Computed values

We ran r2SCAN+U on AgNiOsO$_{4}$ (P2/m, #10) and found that its largest atomic moment is 1.62 μB, its magnetisation is 0.12 T and its lead of parallel spins over the best other order is -83 meV per magnetic atom.
When Rb$_{4}$Cu$_{2}$Fe$_{4}$O$_{9}$ (C2, #5) is calculated with r2SCAN meta-GGA, the largest atomic moment is 3.49 μB, the magnetisation is 0.00 T and the lead of parallel spins over the best other order is -427 meV per magnetic atom.
When MgCrP2O7 (P-1) is calculated with r2SCAN+U, the largest atomic moment is 3.13 μB, the magnetisation is 0.00 T and the lead of parallel spins over the best other order is -4 meV per magnetic atom.
We ran r2SCAN+U on Cs$_{5}$Tl$_{2}$Mn$_{2}$F$_{11}$ (Amm2, #38) and found that its largest atomic moment is 4.23 μB, its magnetisation is 0.00 T and its lead of parallel spins over the best other order is -15.9 meV per magnetic atom.
We ran r2SCAN+U on CrZr(BO3)2 (P-1) and found that its largest atomic moment is 3.20 μB, its magnetisation is 0.00 T and its lead of parallel spins over the best other order is -1 meV per magnetic atom.
We ran r2SCAN meta-GGA on Mn$_{7}$ThO$_{12}$ (P1, #1) and found that its largest atomic moment is 4.05 μB, its magnetisation is 0.16 T and its lead of parallel spins over the best other order is -38 meV per magnetic atom.
We ran r2SCAN meta-GGA on Ba2ScIrO6 (Fm-3m) and found that its largest atomic moment is 0.82 μB, its magnetisation is 0.17 T, its size of the spin polarisation at Fermi level is 100 % and its lead of parallel spins over the best other order is 39 meV per magnetic atom.
When Hf$_{3}$CoNi$_{2}$Ga$_{3}$ (P-62m, #189) is calculated with r2SCAN meta-GGA (remark: the magnetic order is undecided), the largest atomic moment is 0.87 μB, the magnetisation is 0.00 T, the size of the spin polarisation at Fermi level is 0.0 % and the lead of parallel spins over the best other order is -2 meV per magnetic atom.
When Hf3Ni2Ir3B2 (Pbam) is calculated with r2SCAN meta-GGA, the largest atomic moment is 0.37 μB, the magnetisation is 0.10 T, the size of the spin polarisation at Fermi level is 19 % and the lead of parallel spins over the best other order is 8 meV per magnetic atom.
We ran r2SCAN+rVV10 on KMn$_{2}$AsS (I4mm, #107) and found that its largest atomic moment is 3.87 μB, its magnetisation is 0.00 T and its lead of parallel spins over the best other order is -521 meV per magnetic atom.
We ran r2SCAN+U on NdMnReO$_{6}$ (Pna2$_{1}$, #33) (remark: 4f moments left out) and found that its largest atomic moment is 3.97 μB, its magnetisation is 0.00 T and its lead of parallel spins over the best other order is -24 meV per magnetic atom.
When CsCrF$_{4}$ (P4/mmm, #123) is calculated with r2SCAN+U, the largest atomic moment is 2.37 μB, the magnetisation is 0.00 T and the lead of parallel spins over the best other order is -29 meV per magnetic atom.
When Na$_{4}$CoO$_{4}$ (P2$_{1}$/c, #14) is calculated with r2SCAN meta-GGA, the largest atomic moment is 2.94 μB, the magnetisation is 0.00 T and the lead of parallel spins over the best other order is -13 meV per magnetic atom.
When CuMnS2 (I-42d) is calculated with r2SCAN meta-GGA, the largest atomic moment is 3.89 μB, the magnetisation is 0.62 T, the size of the spin polarisation at Fermi level is 100 % and the lead of parallel spins over the best other order is 74 meV per magnetic atom.
We ran r2SCAN+rVV10 on YMnPO (P4/nmm, #129) and found that its largest atomic moment is 3.54 μB, its magnetisation is 0.00 T and its lead of parallel spins over the best other order is -459 meV per magnetic atom.
When EuMg2H6 (P4/mmm) is calculated with r2SCAN meta-GGA (remark: the magnetic order is undecided), the largest atomic moment is 6.69 μB, the magnetisation is 0.74 T, the size of the spin polarisation at Fermi level is 100 % and the lead of parallel spins over the best other order is 0.0 meV per magnetic atom.
We ran r2SCAN meta-GGA on Fe$_{3}$Cr$_{5}$S$_{12}$ (P-1, #2) and found that its largest atomic moment is 3.66 μB, its magnetisation is 0.32 T, its size of the spin polarisation at Fermi level is 33 % and its lead of parallel spins over the best other order is -145 meV per magnetic atom.
We ran r2SCAN+U on La$_{2}$Mn$_{2}$O$_{5}$ (Ima2, #46) and found that its largest atomic moment is 4.05 μB, its magnetisation is 0.00 T and its lead of parallel spins over the best other order is -55 meV per magnetic atom.
When Zr$_{2}$Fe (I4/mcm, #140) is calculated with r2SCAN meta-GGA, the largest atomic moment is 2.26 μB, the magnetisation is 0.32 T, the size of the spin polarisation at Fermi level is 29 % and the lead of parallel spins over the best other order is 16 meV per magnetic atom.
When K2Pt (I4/mcm) is calculated with r2SCAN+rVV10, the largest atomic moment is 0.07 μB, the magnetisation is 0.03 T, the size of the spin polarisation at Fermi level is 22 % and the lead of parallel spins over the best other order is 5 meV per magnetic atom.
We ran r2SCAN meta-GGA on Na$_{3}$FeO$_{2}$ (Imm2, #44) and found that its largest atomic moment is 2.55 μB, its magnetisation is 0.00 T and its lead of parallel spins over the best other order is -50.8 meV per magnetic atom.
We ran r2SCAN meta-GGA on vanadyl molybdate (VMoO$_{5}$) (Cc, #9) and found that its largest atomic moment is 0.64 μB, its magnetisation is 0.00 T and its lead of parallel spins over the best other order is -7 meV per magnetic atom. Measurements on VMoO5 (P4/n) find an ordered moment of 0.41 μB (for V, 2 K, neutron powder diffraction).
When Sr$_{3}$La$_{2}$Mn$_{2}$O$_{9}$ (I4mm, #107) is calculated with r2SCAN meta-GGA (remark: the magnetic order is undecided), the largest atomic moment is 3.37 μB, the magnetisation is 0.41 T, the size of the spin polarisation at Fermi level is 100 % and the lead of parallel spins over the best other order is 3 meV per magnetic atom.
When AgCu$_{3}$Co$_{4}$O$_{12}$ (Im-3, #204) is calculated with r2SCAN meta-GGA, the largest atomic moment is 0.20 μB, the magnetisation is 0.13 T, the size of the spin polarisation at Fermi level is 88 % and the lead of parallel spins over the best other order is 8 meV per magnetic atom.
We ran r2SCAN+U on BiFe$_{2}$F$_{3}$ (C2, #5) and found that its largest atomic moment is 3.33 μB, its magnetisation is 0.00 T and its lead of parallel spins over the best other order is -30 meV per magnetic atom.
When BaFe$_{2}$SbO$_{6}$ (P2$_{1}$/m, #11) is calculated with r2SCAN meta-GGA, the largest atomic moment is 3.70 μB, the magnetisation is 0.00 T and the lead of parallel spins over the best other order is -6 meV per magnetic atom.
We ran r2SCAN+U on PdCrF$_{6}$ (P-1, #2) and found that its largest atomic moment is 2.29 μB and its magnetisation is 0.00 T.
We ran DFT (PBE) on Rh$_{2}$VSn (Fm-3m, #225) and found that its largest atomic moment is 1.63 μB, its magnetisation is 0.48 T, its size of the spin polarisation at Fermi level is 60 % and its lead of parallel spins over the best other order is 30 meV per magnetic atom.
When ScTi$_{4}$PdBi$_{2}$ (I4/mcm, #140) is calculated with DFT (PBE), the largest atomic moment is 0.29 μB, the magnetisation is 0.15 T, the size of the spin polarisation at Fermi level is 9 % and the lead of parallel spins over the best other order is 4 meV per magnetic atom.
When Cs$_{2}$GdAlO$_{4}$ (I-4, #82) is calculated with r2SCAN meta-GGA (remark: the magnetic order is undecided), the largest atomic moment is 6.79 μB, the magnetisation is 0.50 T and the lead of parallel spins over the best other order is 0.0 meV per magnetic atom.
We ran r2SCAN+U on NaFe$_{2}$F$_{6}$ (P2, #3) (remark: the magnetic order is undecided) and found that its largest atomic moment is 4.04 μB, its magnetisation is 0.00 T and its lead of parallel spins over the best other order is -27 meV per magnetic atom.
We ran r2SCAN meta-GGA on NaNiFeO$_{4}$ (P2/m, #10) (remark: the magnetic order is undecided) and found that its largest atomic moment is 3.87 μB, its magnetisation is 0.45 T, its size of the spin polarisation at Fermi level is 100 % and its lead of parallel spins over the best other order is 0.0 meV per magnetic atom.